DFT results

LDA predicts that the point defect V_Te× (site 7 of 8) in Ge2BiSb3Te8 (space group Cm) (42-site supercell) has a theoretical largest eigenvalue gap in the neighborhood of the Fermi level of 0.293 eV and a theoretical energy gap between occupied and unoccupied states of 0.293 eV.

SevenNet-0+D3(BJ) (machine-learned potential) predicts that a sheet of ScSb3Se4Te2 (space group Pm) (1 layer) has an energy of cleavage of 0.4 J m⁻².

PET-OMAD-S (machine-learned potential) predicts that the point defect N_i× in Hf4ZrTiN6 (space group P3) (36 atoms per supercell, pure elements as reference) has an E_f of 2.9 eV.

r²SCAN+D3(BJ) gives Sb substituting for Se in In2TeSe (space group Cm) (1 in 9) a length of lattice vector a of 11.83 Å, a cell length b of 4.284 Å, a c of 5.042 Å, an average distance from the dopant site to its 3 nearest neighbors of 2.881 Å and a per-atom volume change ΔV/V_0 of 0.999 %.

TASK gives the (10-10) surface of RbAgF2 (space group R-3m) (7.1 Å film) a conduction band minimum below the vacuum level of 1.8 eV.

BEEF-vdW gives the point defect V_Zr× in ZrTi3Au4 (space group P4mm) (32 atoms per supercell, pure elements as reference) (remark: doubtful: it includes the strain energy of another functional's geometry) an E_f of 2.3 eV.

HSE06 predicts that LaAlPbGe (space group P3m1) has a heat of formation of -0.4 eV/atom.

LDA gives a nanosheet of SnAsTe3 a work function φ of 5.1 eV.

vdW-DF-cx gives Y8Ru (space group P-62m) a density of states N(E) averaged over approximately E_F ± 0.4 eV of 1.300 states/eV per atom.

HSE06 gives the (001) surface of Rh2Ni (space group Pmmn) (15.5-Å-thick slab) a density of states N(E) averaged over approximately E_F ± 0.2 eV of 0.463 states/eV per atom, a spin polarisation near the Fermi level of -23.56 % and a largest local spin magnetic moment μ_spin of 1.316 Bohr magnetons.

PBEsol+U gives Zn substituting for Mo in MgMoN2 (space group P63/mmc) (1 in 8) (remark: doubtful: the moment doesn't fit the electron count, so bands are partly filled on this k-mesh) a net spin magnetisation per cell of 0.716 Bohr magnetons and a largest local spin magnetic moment μ_spin of 0.169 Bohr magnetons.

OFR2 gives TiTa3NbC4 (space group Cm) (remark: doubtful: it includes the strain energy of another functional's geometry) a heat of formation of -0.8 eV/atom.

PBEsol gives the point defect Mn_Cu× in MnCu2Ga (space group P4/mmm) (32-site supercell) a density of states N(E) averaged over approximately E_F ± 0.4 eV of 0.495 states/eV per atom, a spin polarisation near the Fermi level of -4.32 %, a net spin magnetisation per cell of 3.388 Bohr magnetons and a largest local spin magnetic moment μ_spin of 2.919 Bohr magnetons.

Experiment gives undoped CuSiO3 (dehydrated dioptase, R-3) a band gap of 3.52 eV (powder, 300 K, UV-VIS reflectance). r²SCAN+rVV10 predicts that the point defect Al_Si in copper metasilicate (space group Pmma) (Al doping level: 25%) (remark: not the ground state) has a theoretical largest eigenvalue gap in the neighborhood of the Fermi level of 1.848 eV and a theoretical energy gap between occupied and unoccupied states of 0.000 eV.

r²SCAN-L predicts that the point defect C_B in Mo5B2P (space group Fmmm) (1 of 8 replaced) (remark: doubtful: it includes the strain energy of another functional's geometry) has a ΔE_sub of 1.6 eV.

PBEsol gives the point defect Sb_As in LaRhAsO (space group P4/nmm) (1 of 8 replaced) a density of states N(E) averaged over approximately E_F ± 0.4 eV of 0.485 states/eV per atom.

r2SCAN gives the point defect V_As× in Rh2Ni2AsP (space group P4mm) (24-site supercell) (remark: doubtful: the average over energy may be far from the value at the Fermi level itself, and can even change the other way) a density of states N(E) averaged over approximately E_F ± 0.4 eV of 0.716 states/eV per atom.

SOGGA11 gives the point defect Ta_Sc (8-fold site) in YSc4Ir5 (space group P4/mmm) (1 of 16 replaced) a ΔE_sub of 0.7 eV.

SG4 predicts that ZrAl2Si (space group I4/mmm) has a density of states N(E) averaged over approximately E_F ± 0.4 eV of 0.366 states/eV per atom.

r2SCAN predicts that Sr5Bi3O (space group Fmmm) has a density of states N(E) averaged over approximately E_F ± 0.4 eV of 0.175 states/eV per atom.

HSE12s gives the (100) surface of RbCuFCl2 (space group I4/mcm) (3.6-Å-thick slab) a theoretical electronic band gap of 0.0 eV.

r2SCAN gives a (10-11) surface slab of Zn4Al (approximately 10 Å thick, {733} in cubic notation) (remark: doubtful) a density of states N(E) averaged over approximately E_F ± 0.2 eV of 0.294 states/eV per atom.

r2SCAN predicts that Fe3Al4 (space group C2/m) has a density of states N(E) averaged over approximately E_F ± 0.4 eV of 0.376 states/eV per atom, a spin polarisation near the Fermi level of -28.29 % and a largest local spin magnetic moment μ_spin of 2.374 Bohr magnetons.

HSE06 gives CdIn5Al6N12 (space group Amm2) (near configuration) a theoretical largest eigenvalue gap in the neighborhood of the Fermi level of 1.473 eV.